AgAl₅Ti [P4/mmm] by r²SCAN => average volume per atom 16.9 Å³ per atom
Ca₄FeMnN₄ [Cm] by GGA-PBEsol (remark: not the ground state) => bulk modulus B0 84 GPa
Ne [Pm-3n] by rVV10 => calculated bandgap 11.52 eV [lab value: Ne (Fm-3m): band gap = 21.48 eV]
AsCdPSn [I2₁2₁2₁] by r²SCAN (remark: without LO-TO splitting) => highest Γ-point phonon frequency 324 1/cm
BeCd₃Se₂Te₂ [Cmm2] by mTASK (remark: doubtful) => hole effective mass mh* harmonically averaged over directions 0.441 mₑ
AgCuHf₂ [P4/mmm] by GGA-PBEsol => in-plane ρλ product 5.829 10⁻¹⁶ Ω m², ρ0λ along c 11.85 10⁻¹⁶ Ω m²
Hf₃N₄V [Pmmm] by r²SCAN => E_f -1.75 eV/atom
Ag₆AlCa₂Ga₃ [P6̄m2] by PET-OMat-S (machine-learned potential) (remark: without LO-TO splitting) => highest Γ-point phonon frequency 286 1/cm
C₂V₂Zr [R3̄m] by GGA-PBEsol => bulk modulus B0 218 GPa
rutile-type tungsten dioxide by r²SCAN => ρ0λ along c 13.70 10⁻¹⁶ Ω m²
HgS₂Zn [Pmc2₁] by PET-OMat-S (machine-learned potential) => frequency of the lowest Γ-point optical mode (negative values denote imaginary frequencies) 25.82 1/cm, average κL at 300 K 1.721 W/(m·K), mean κ_lat of the monoisotopic crystal at T = 300 K 1.741 W/(m·K)
Ge₁₃Pb [I4̄m2] by r²SCAN => average volume per atom 24.0 Å³ per atom